DFT results

At the PBE level, PdAu2In3 (R3m) shows a V/N of 23.1 Å3/atom.

Experiment gives unstrained ZrO2 (Pca21) a volume of 11.28 Å³/atom (diffraction). At the PET-OMat-S (machine-learned potential) level, ferroelectric orthorhombic zirconia (-1.2% equibiaxial strain in (100)) shows a V/N of 11.4 Å3/atom.

According to PET-OMat-S (machine-learned potential), TaNbO5 (C2/m) has a V/N of 14.3 Å3/atom.

Measurements on unstrained CrTe (P63/mmc) find a volume of 21.31 Å³/atom (diffraction). According to PET-OMat-S (machine-learned potential), hexagonal chromium monotelluride (+1% equibiaxial strain in (0001)) (remark: not the ground state) has a V/N of 23.6 Å3/atom.

According to PET-OMat-S (machine-learned potential), BaCo2AsPO8 (R3) has a V/N of 13.2 Å3/atom.

At the SevenNet-l3i5 (machine-learned potential) level, CuAu-ordered Al0.5Ga0.5N shows a V/N of 11.2 Å3/atom.

According to WC, ordered Zr0.5Hf0.5TaN2 (Cmmm) (at a pressure of 3 GPa) has a V/N of 11.0 Å3/atom.

As measured, TlSe (I4/mcm) has a volume of 28.02 Å³/atom (diffraction). According to vdW-DF-C09, tetragonal thallium monoselenide has a V/N of 28.0 Å3/atom.

At the r2SCAN+D3(BJ) level, TaMo3S8 (Imm2) (-0.75% equibiaxial strain in (010)) shows a V/N of 18.0 Å3/atom.

At the PBE+D3(BJ) level, Al2AsPO8 (P222) (-0.8% biaxial strain in the (100) plane) shows a V/N of 14.4 Å3/atom.

In experiments on unstrained V5O9 (P-1), the volume is 10.09 Å³/atom (diffraction). At the PBEsol level, Magnéli phase V5O9 (+0.8% equibiaxial strain in (001)) shows a V/N of 9.9 Å3/atom.

At the MACE-MPA-0 (machine-learned potential) level, Sr2HfTiO6 (P4/mmm) (at 12 GPa) shows a V/N of 12.4 Å3/atom.